DFT results

When Ge₅PbSi₄ (space group Cm) is calculated with GGA-PBE (remark: doubtful), the DOS within ~0.2 eV of E_F is 0.062 states/eV per atom.

We ran GGA-PBE on rock-salt zirconium(IV) carbide and found that its volume per atom is 13 Å^3/atom. Experiment gives it a volume of 12.98 Å³/atom (298 K, diffraction).

We ran HSE06@PBE on HgSeTe₇Zn₇ (space group Pm) (under uniaxial strain of +2% in the [001] direction, other dimensions fixed) and found that its calculated E_g^dir is 1.188 eV.

When a sheet of MoSSe is calculated with DFT-LDA, the calculated E_g is 1.7 eV.